- ordered TlBiTe$_{0.5}$Se$_{1.5}$ (Cm): DFT (PBEsol) shear modulus (Hill average) 21.69 GPa, Young's modulus (Hill average) 54.95 GPa, highest zone-centre vibration of the computed cell 138.4 cm⁻¹, energy of mixing from TlBiSe2 and TlBiTe2 in the R-3m structure 5.673 meV/atom, Poisson's ratio (Hill average) 0.267, longitudinal speed of sound in a polycrystal 2.875 km/s
- LaCuAs$_{2}$ (P4/nmm): DFT-LDA density of states within about 0.2 eV of the Fermi level 0.251 states/eV per atom
- half-Heusler MgCuBi: DFT (PBEsol) elastic constant C44 35.16 GPa, Poisson's ratio (Hill average) 0.288, longitudinal speed of sound in a polycrystal 3.720 km/s, transverse speed of sound in a polycrystal 2.030 km/s, elastic Debye temperature 243.5 K
- rock salt LaS (Fm$\bar{3}$m), (001) plane strained biaxially by -0.8%: r2SCAN meta-GGA (remark: without LO-TO splitting) top optical phonon 269 cm-1
- HfSiC$_{2}$ (R3m): DFT-LDA (remark: without LO-TO splitting) top optical phonon 790 cm-1
- PtCuAl$_{3}$ (P3m1): DFT (PBEsol) elastic constant C33 310.7 GPa, elastic constant C44 73.33 GPa, Drude plasma energy (mean over directions) 5.378 eV, Drude plasma energy (in the basal plane) 5.635 eV, Drude plasma energy (along c) 4.824 eV, resistivity times mean free path, ρλ (mean over directions) 16.17 10⁻¹⁶ Ω m²
- rock salt BaO (Fm$\bar{3}$m): GLLB-SC hole mass (harmonic mean over directions) 1.041 m_e
- antifluorite Li$_{2}$Te (Fm$\bar{3}$m): DFT (PBE) volume 23.2 Å³/atom; vs experiment: volume 22.93 Å³/atom (diffraction)